{"formula": "tetragonal NbZrO₄", "sg": "No. 123", "xc": "PW91", "computed band gap [eV]": 0.00}
{"formula": "monoclinic PtZrSe₄", "sg": "No. 10", "case": "+1.5% uniaxial strain along [100]", "xc": "PBE0", "computed band gap [eV]": 0.97}
{"formula": "2H-WSe₂", "case": "at 3 GPa", "xc": "PW91", "computed band gap [eV]": 0.70, "measured": "WSe2 (P63/mmc) at ambient pressure: band gap 1.16 eV (single crystal, indirect, photocurrent spectroscopy)"}
{"formula": "hexagonal TaYSe₂Te₂", "sg": "No. 187", "xc": "LDA", "computed band gap [eV]": 0.00}
{"formula": "monoclinic BiBaO₃", "sg": "No. 12", "case": "-0.5% uniaxial strain along [010]", "xc": "GGA-PBE", "remark": "doubtful: the gap is so narrow that the bands may be crossed or inverted", "computed band gap [eV]": 0.03}
{"formula": "ordered AlSe₀.₅S₀.₅", "case": "ultrathin sheet", "xc": "revPBE", "computed band gap [eV]": 2.08}
{"formula": "ordered InSe₀.₇₅S₀.₂₅", "case": "ultrathin sheet", "xc": "HSE06@PBE", "computed band gap [eV]": 2.28}
{"formula": "ordered W₀.₅Mo₀.₅S₂", "case": "ultrathin sheet, +2% uniaxial strain in its plane, at right angles to a shortest lattice vector", "xc": "GLLB-SC", "computed band gap [eV]": 2.36}
{"formula": "tetragonal TiO₂", "sg": "No. 137", "case": "on the lattice of HfO2", "xc": "GW (G0W0 from PBE)", "computed band gap [eV]": 2.92, "measured": "unstrained TiO2 (phase not stated): band gap 3.04 eV"}
{"formula": "BaHgGeSe4", "sg": "Ama2", "case": "+1.8% shear strain between [001] and [010]", "xc": "GGA-PBEsol", "computed band gap [eV]": 1.27, "measured": "unstrained BaHgGeSe4 (orthorhombic, Ama2): band gap 2.49 eV"}
{"formula": "trigonal In₂SSe₂", "sg": "No. 164", "xc": "r2SCAN+D3(BJ)", "computed band gap [eV]": 0.51}
{"formula": "orthorhombic Fe₇Mn", "sg": "No. 65", "case": "-0.5% biaxial strain in the (010) plane", "xc": "GGA-PBEsol", "computed band gap [eV]": 0.00}
{"formula": "rhombohedral Sn₃TiS₈", "sg": "No. 166", "case": "+3% uniaxial strain along [11-20], other dimensions held", "xc": "GGA-PBEsol", "computed band gap [eV]": 0.39}
{"formula": "Cr3O", "sg": "P-31c", "xc": "WC", "computed band gap [eV]": 0.00}
{"formula": "dolomite CaMgC2O6", "sg": "R-3", "case": "-3.6% biaxial strain in the (0001) plane", "xc": "GGA-PBEsol", "computed band gap [eV]": 4.94}
{"formula": "Ti4Se3Te5", "sg": "Pm", "case": "on the lattice of Mo4Se3Te5", "xc": "rev-vdW-DF2", "computed band gap [eV]": 0.00}
{"formula": "sphalerite-type CdTe", "xc": "B3LYP+D3(BJ)", "computed band gap [eV]": 1.89, "measured": "band gap 1.5 eV (zinc blende)"}
{"formula": "SbAlSe2Te", "sg": "R3m", "case": "on the lattice of SbScSe2Te", "xc": "PBE+D3(BJ)", "computed band gap [eV]": 0.47}
{"formula": "cubic ScF₃", "sg": "No. 221", "xc": "GW (G0W0 from PBE)", "computed band gap [eV]": 10.89}
{"formula": "rhombohedral ordered Si₀.₅Ge₀.₅", "sg": "No. 166", "xc": "HSEsol", "computed band gap [eV]": 0.96, "measured": "Si0.5Ge0.5 (alloy, amorphous): optical gap 1.43 eV (film, hydrogenated a-Si,Ge:H, about 50 at.% Ge, magnetron sputtered, Tauc plot)"}
{"formula": "hexagonal MgCsCl₃", "sg": "No. 194", "case": "-0.75% uniaxial strain along [0001]", "xc": "LDA", "computed band gap [eV]": 5.08, "measured": "unstrained MgCsCl3 (P63/mmc): band gap 8.5 eV"}
{"formula": "trigonal HgCd₂S₂Se", "sg": "No. 156", "case": "+0.8% biaxial strain in the (0001) plane", "xc": "HSE", "computed band gap [eV]": 0.87}
{"formula": "hexagonal InNi₂", "sg": "No. 194", "xc": "LDA", "computed band gap [eV]": 0.00}
{"formula": "trigonal ordered Mg₀.₅Zn₀.₅O", "sg": "No. 156", "case": "+0.5% biaxial strain in the (0001) plane", "xc": "HSE06@PBE", "computed band gap [eV]": 3.70, "measured": "Mg0.5Zn0.5O (alloy, P63mc): band gap 4.5 eV (film)"}
{"formula": "cubic AlP", "xc": "GW (G0W0 from PBE)", "computed band gap [eV]": 2.33, "measured": "band gap 2.49 eV (300 K, indirect)"}
{"formula": "Ba3Al2Pb2", "sg": "Immm", "xc": "GGA-PBEsol", "computed band gap [eV]": 0.00}
{"formula": "Ti4Co5Pt", "sg": "P4/mmm", "case": "+3% biaxial strain in the (001) plane, other dimensions held", "xc": "GGA-PBE", "computed band gap [eV]": 0.00}
{"formula": "rhombohedral In₃Sc₃YN₇", "sg": "No. 160", "xc": "GGA-PBEsol", "computed band gap [eV]": 0.96}
{"formula": "orthorhombic NiMnSSe", "sg": "No. 26", "case": "-1% uniaxial strain along [100]", "xc": "LDA", "computed band gap [eV]": 0.00}
{"formula": "GaTe", "case": "ultrathin sheet, +0.75% biaxial strain in its plane", "xc": "HSE", "computed band gap [eV]": 2.19}
{"formula": "PbBr2", "case": "sheet, +4.8% biaxial strain in its plane", "xc": "HSE06@PBE", "computed band gap [eV]": 3.33}
{"formula": "zinc blende ZnS", "xc": "GW (G0W0 from LDA)", "computed band gap [eV]": 3.39, "measured": "band gap 3.7 eV (sphalerite, 0 K)"}